DFT results

Task: estimate the vdW-DF2 result for Cu4 O3 (I4$_{1}$/amd, No. 141).
Answer: lattice constant a 6.087 Å and lattice constant c 10.054 Å
In experiments on it, a = 5.837, c = 9.932 Å (diffraction).

Q: What does r2SCAN+rVV10 give for monoclinic lithium zirconate (C2/c, No. 15)?
A: The lattice constant a is 5.323 Å, the lattice constant b is 9.024 Å, the lattice constant c is 5.366 Å and the cell angle β is 111.51 degrees.
Measurements on it find a = 5.427, b = 9.031, c = 5.423 Å (powder X-ray diffraction, on the paper's own axes).

Q: What does AM05 give for Fe2MnSi (Fm-3m)?
A: The lattice constant a is 5.515 Å.
When Fe2MnSi (Fm-3m) is measured, a = 5.663 Å (L21, 298 K).

Task: estimate the vdW-DF-cx result for A15 Cr$_{3}$Ga.
Answer: lattice constant a 4.544 Å
As measured, it has a = 4.64 Å (Cr3Si type).

Q: What does rev-vdW-DF2 give for LiGaS2 (Pna21)?
A: The lattice constant a is 6.550 Å, the lattice constant b is 7.852 Å and the lattice constant c is 6.261 Å.
Experimentally, LiGaS2 (Pna21) has a = 6.519, b = 7.872, c = 6.238 Å (diffraction, on the paper's own axes).

Q: What does B3LYP give for Cu1 La3 O2 S3 (Pnma, No. 62)?
A: The lattice constant a is 14.277 Å, the lattice constant b is 3.989 Å and the lattice constant c is 12.780 Å.
In the lab, Cu1 La3 O2 S3 (Pnma) shows a = 14.032, b = 3.934, c = 12.521 Å (diffraction, on the paper's own axes).

Q: What does DFT-PBE give for braunite Mn$_{7}$SiO$_{12}$?
A: The lattice constant a is 9.530 Å and the lattice constant c is 18.710 Å.
When it is measured, a = 9.367, c = 18.583 Å (diffraction).

Task: estimate the r2SCAN+D3 result for Ge3 Zr5 (P6$_{3}$/mcm, No. 193).
Answer: lattice constant a 8.043 Å and lattice constant c 5.584 Å
In experiments on it, a = 8.049, c = 5.613 Å (hexagonal Mn5Si3-type, powder, XRD Rietveld refinement).

Task: estimate the DFT-PBEsol result for phenakite-type lithium molybdate.
Answer: lattice constant a 14.331 Å and lattice constant c 9.551 Å
Measurements on it find a = 14.33, c = 9.584 Å.

Q: What does BLYP give for Ge2 Na2 Se6 Zn1 (I4/mcm, No. 140)?
A: The lattice constant a is 8.229 Å and the lattice constant c is 19.605 Å.
Experiment gives it a = 7.757, c = 18.734 Å (293 K, diffraction).

Q: What does r2SCAN+D4 give for Na$_{2}$SiO$_{3}$ (sodium metasilicate) (Cmc2$_{1}$, No. 36)?
A: The lattice constant a is 10.484 Å, the lattice constant b is 6.048 Å and the lattice constant c is 4.781 Å.
In the lab, it shows a = 10.43, b = 6.02, c = 4.81 Å (diffraction, on the paper's own axes).

Task: estimate the HSE06+D3 result for K$_{2}$SiO$_{3}$ (potassium metasilicate) (P2$_{1}$/c, No. 14).
Answer: lattice constant a 6.199 Å, lattice constant b 12.583 Å, lattice constant c 15.549 Å and cell angle β 107.48 degrees

Q: What does r2SCANh give for Au2 Ge2 La1 (I4/mmm, No. 139)?
A: The lattice constant a is 4.502 Å and the lattice constant c is 10.317 Å.
Measurements on it find a = 4.422, c = 10.45 Å (ThCr2Si2-type tetragonal, 300 K, powder XRD).

Q: What does revTPSS give for defect chalcopyrite mercury indium selenide?
A: The lattice constant a is 5.931 Å and the lattice constant c is 11.615 Å.
Experiment gives it a = 5.764, c = 11.8 Å.

Task: estimate the r2SCANh result for NaH$_{3}$Se$_{2}$O$_{6}$ (sodium trihydrogen selenite) (P2$_{1}$/c, No. 14).
Answer: lattice constant a 5.798 Å, lattice constant b 4.855 Å, lattice constant c 11.539 Å and cell angle β 118.20 degrees

Task: estimate the MS2 result for CeN (cerium nitride) (Fm$\bar{3}$m, No. 225).
Answer: lattice constant a 5.041 Å
Experimentally, it has a = 5.02 Å (NaCl type).